{"compound": "BeMg4Se3Te2", "space_group": "Imm2", "method": "DFT-PBEsol", "ε_s": 8.4}
{"compound": "cubic perovskite CsF3Hg", "system": "(111)-plane biaxial strain: -1.2%", "method": "LDA (VWN)", "remark": "doubtful", "hole eff. mass (directional harmonic avg.) [m_e]": 0.794}
{"compound": "CuLiS", "space_group": "F-43m", "method": "SG4", "remark": "doubtful", "mean high-frequency relative permittivity": 7.564, "orientationally averaged refractive index in the long-wavelength limit": 2.750}
{"compound": "F6MoNaTl2", "space_group": "Fm-3m", "system": "(111)-plane biaxial strain: +1%", "lab value": "unstrained F6MoNaTl2 (Fm-3m): volume = 16.17 Å³/atom (diffraction)", "method": "DFT (r2SCAN)", "average volume per atom [Å^3/atom]": 16.1}
{"compound": "1T-palladium diselenide", "method": "r2SCAN+D3(BJ)", "average DOS within approximately ±0.4 eV of the Fermi level [states/eV per atom]": 0.371}
{"compound": "Na2S2SeTeY2", "space_group": "Amm2", "method": "r2SCAN+D3(BJ)", "ε_s": 17.6}
{"compound": "AgGaSc", "space_group": "P-6m2", "system": "uniaxial strain ε = +1.5% along [1-100]", "method": "DFT (r2SCAN)", "⟨ε_⊥⟩ [%]": -0.432}
{"compound": "gallium monochloride (GaCl)", "space_group": "Cmcm", "system": "uniaxial strain ε = -0.8% along [001]", "method": "r2SCAN+D3(BJ)", "remark": "doubtful: it relaxed to a cell whose proportions differ from the given one's by over 8%", "calculated band gap [eV]": 0.94}